Calculated properties

Q: What does r2SCAN meta-GGA give for δ′-NbN (starting from the NiAs-type structure)?
A: The volume is 11 Å³ per atom.
As measured, NbN (P63/mmc) has a volume of 10.55 Å³/atom (diffraction).

Task: estimate the DFT (PBEsol) result for Ta₄CN [P31m, #157] ((0001) biaxial strain, ε = -0.5%).
Answer: volume 13 Å³ per atom

Q: What does DFT (PBEsol) give for tetrataenite (NiFe) ((001) biaxial strain, ε = +1.5%)?
A: The volume is 11 Å³ per atom.
In experiments on unstrained NiFe (P4/mmm), the volume is 11.49 Å³/atom (diffraction).

Q: What does DFT (PBEsol) give for CoTiNi₂Ge₄ [Pm, #6] ((100) biaxial strain, ε = +3%)?
A: The volume is 14 Å³ per atom.

Q: What does DFT (PBEsol) give for Ge5Si3 [P3m1] (+1.6% uniaxial strain along [1-100])?
A: The volume is 22 Å³ per atom.

Task: estimate the PBEsol+U result for Li₈TiO₆ [R3̄, #148] (P = 9 GPa).
Answer: volume 8 Å³ per atom

Task: estimate the r2SCAN meta-GGA result for LaNbO₄ [I4₁/a, #88] ((001) biaxial strain, ε = +1.5%).
Answer: volume 14 Å³ per atom
Experimentally, unstrained LaNbO4 (C2/c) has a volume of 13.85 Å³/atom (diffraction).

Q: What does PBE+D3 give for β′-AgZn [Pm-3m]?
A: The volume is 16 Å³ per atom.
In experiments on AgZn (Pm-3m), the volume is 15.72 Å³/atom (diffraction).